With HSE, we obtain for Cs$_2$SCl$_2$Br$_4$ (space group I4/mmm) a volume of 34.7 Å³ per atom.

With MACE-MPA-0 (machine-learned potential), we obtain for Na$_2$BrI (space group P4/mmm) (P2/m atomic arrangement with 67% mixed pairs) a volume of 31.4 Å³ per atom.

Calculations on GeSnTe4 (space group Cmc21) with r2SCAN+rVV10 yield a volume of 31.6 Å³ per atom.

With r²SCAN, we obtain for Mg$_2$YIn$_3$ (space group Cmmm) a volume of 23.5 Å³ per atom.

With GGA-PBEsol, we obtain for tetragonal Na2UF8 (space group #139) ((001) plane strained biaxially by +2.4%) a volume of 15.4 Å³ per atom.

Calculations on FeCo$_3$Ni$_3$ (space group I4mm) with HSE yield a volume of 11.4 Å³ per atom.

Measurements on Cu (Fm-3m) find a volume of 11.60 Å³/atom (diffraction). With r²SCAN, we obtain for Cu (space group Fm-3m) a volume of 11.5 Å³ per atom.

Calculations on CuOF (space group Pna2$_1$) with r2SCAN+D3(BJ) yield a volume of 10.8 Å³ per atom.

Calculations on La$_5$ScAs$_6$ (space group C2/m) with r²SCAN yield a volume of 28.2 Å³ per atom.

With GGA-PBEsol, we obtain for CrPt4Ni3 (space group I4/mmm) a volume of 13.0 Å³ per atom.

With GGA-PBEsol, we obtain for cerium copper phosphide (CeCu2P2) (space group I4/mmm) a volume of 15.5 Å³ per atom.

Calculations on Hf$_5$RhRu$_4$ (space group P4/mmm) (under biaxial strain of -2% in the (001) plane) with PET-OMat-S (machine-learned potential) yield a volume of 16.7 Å³ per atom.